In5AlN6 (P3m1) by PBE → mean atomic volume 15 A^3/atom
PbGe3S2Se2 (Imm2) by PBE → mean atomic volume 24 A^3/atom
Al4InN5 (R-3m) by MACE-MPA-0 (machine-learned potential) (remark: without LO-TO splitting) → highest phonon wavenumber at q = 0 (without LO–TO splitting) 754 cm-1
Li2SnMoO6 (R-3) by LDA → static k value 28
InGaSeTe, 2D slab, in-plane ε_xx = ε_yy = +2.4% by LDA (remark: doubtful) → E_vac − E_CBM 4.9 eV
PdNiSn2 (#164) by PBEsol → ΔH_f -0.3 eV per atom
Sn2SiGeO8 (Pmmm) by PBE (remark: doubtful: it includes the strain energy of another functional's geometry) → ΔH_f -1.5 eV per atom
stannite-type Cu2ZnSnSe4 by HSE06 → computed lowest direct band-gap energy E_dir 0.604 eV; vs expt.: Cu2ZnSnSe4 (tetragonal (kesterite or stannite), I-4): band gap = 0.93 eV (300 K, spectroscopic ellipsometry)
ZrMoN2 (Pnnm) by PBEsol → volumetric mass density 8.197 g/cm³, mean nearest-neighbour distance 2.219 angstrom
CrSBr (#59) by PBEsol → total magnetic moment per atom 1.0 μB per atom; vs expt.: saturation moment per atom = 0.9167 μB (orthorhombic layered van der Waals, single crystal, in a saturating field, magnetization)
EuPt2B (P6222) by PBE+U → mean atomic volume 17 A^3/atom
Pd2Zn3 (#123) by PET-OMat-S (machine-learned potential) (remark: without LO-TO splitting) → highest phonon wavenumber at q = 0 (without LO–TO splitting) 195 cm-1